## Al4SbPS3 (space group P-6m2), 4 GPa
PET-OMat-S+D3(BJ) (machine-learned potential) results
volume: 19.4 Å³/atom

## hafnium tungsten oxide HfWO4 (space group Pc)
SevenNet-l3i5 (machine-learned potential) results
volume: 11.7 Å³/atom

## Sc2O3 (scandia) (space group R-3c)
rigid-ion Morse (force field) results
volume: 11.7 Å³/atom
measured: Sc2O3 (Ia-3): volume = 11.89 Å³/atom (296 K, diffraction)

## B2 MnPd (space group Pm-3m)
PBEsol results
volume: 14.2 Å³/atom
measured: volume = 15.63 Å³/atom (diffraction)